Computed values

formula	symmetry	case	functional	remark	result	experiment
monoclinic O₂Zr	P2₁/c	Sr–Sr complex (SrZr–SrZr)	HSE06	-	metastable charge-state transition level (−4/−3) referenced to the VBM 1.57 eV; metastable charge-state transition level (−4/−3) under the CBM 3.64 eV	-
WₓMo₁₋ₓB (x = 0.25)	I4₁/amd	random-alloy phase	r2SCAN	-	mixing energy -4.8 meV/atom; regular-solution interaction parameter -0.051 eV per shared site; crystal density 10.38 g/cc; relative volume deviation from Vegard's law 0.0 %	-
B₂Co₉Si₄ (001) surface	I-42m	terminated by B (out of CoB₂), with 2 Si beneath	r2SCAN	-	workfunction 4.9 eV	-
C9H10CeNO12	P-1	(100) surface, ending in H over O (out of HO), H (out of HO) and 2 O, from the bulk band edges	r2SCAN+rVV10	-	conduction band minimum below the vacuum level 3.7 eV	-
Ag₂In₂SSe₃	C2	substitutional Cr on the In site (CrIn)	r2SCAN+rVV10 with HSE06 band edges	-	charge-state transition level (0/+1) referenced to the VBM 0.49 eV; charge-state transition level (0/+1) under the CBM 0.67 eV	-
HgMg₃O₄	Cmmm	Mg self-interstitial (Mgᵢ)	r2SCAN with HSE06 band edges	further charges may be stable	charge-state transition level (+1/+2) referenced to the VBM 2.11 eV; charge-state transition level (+1/+2) under the CBM 0.04 eV; charge-state transition level (0/+1) under the CBM 0.01 eV	-
beta-N₄Si₃	-	Mg–Mg complex (MgSi–MgSi)	PBE0	Mg_Si–Mg_Si(-4) may not be converged	Eb (energy released on pairing) for Mg_Si⁻² + Mg_Si⁻² → (Mg_Si–Mg_Si)⁻⁴ -2.41 eV	-
AlCo₃Y₃ (100) surface	Cmcm	AlCo3Y3-terminated, with AlCo3Y3 beneath	r2SCAN	-	outward displacement of the outermost Y atoms relative to the slab centre 0.03 angstrom; outward displacement of the outermost Al atoms relative to the slab centre -0.01 angstrom	-
Co₂Fe₀.₅Ta₀.₅Ga	Fm-3m	random-alloy phase	r2SCAN	-	mean nearest-neighbour Co–Fe distance 2.49 angstrom; mean nearest-neighbour Co–Ta distance 2.53 angstrom	-
O₅PV	P4/n	vanadium vacancy (Vac_V), in the growth regime where the defect forms most readily	r2SCAN+rVV10 with HSE06 band edges	further charges may be stable	formation energy at the VBM for charge state -5 19.35 eV	-
AsHf₂Te₂	R-3m	-	r2SCAN+rVV10	-	layer exfoliation energy 22.4 meV/Å²; exfoliation energy per atom 58 meV/atom; monolayer density of states at the Fermi level 0.28 per eV per atom; single-layer work function Φ 4.87 eV; layer height h from lowest to highest nucleus 6.61 angstrom	-
Ba3MgNb2O9	P-3m1	-	r2SCAN	-	average volume per atom 14 Å³ per atom	volume = 13.64 Å³/atom (diffraction)
AgMn(PO4)2	C2/m	-	r2SCAN	-	computed smallest direct band-gap energy Eg,dir 0.44 eV	-
BaZnPF	P4/nmm	O on P's site, in the growth that favours it most	r2SCAN with HSE06 band edges	-	defect formation energy at mid-gap 1.65 eV	-
CdHK₂S₄Sb (011) surface	P-1	SH-terminated, with K beneath, from the bulk band edges	r2SCAN+rVV10	-	ionization potential (IP) 5.1 eV	-
BaO₁₂Sr₃Ti₄ (001) surface	P4/mmm	BaO-terminated, with TiO₂ beneath, from the bulk band edges	r2SCAN	-	ionization potential (IP) 3.0 eV	-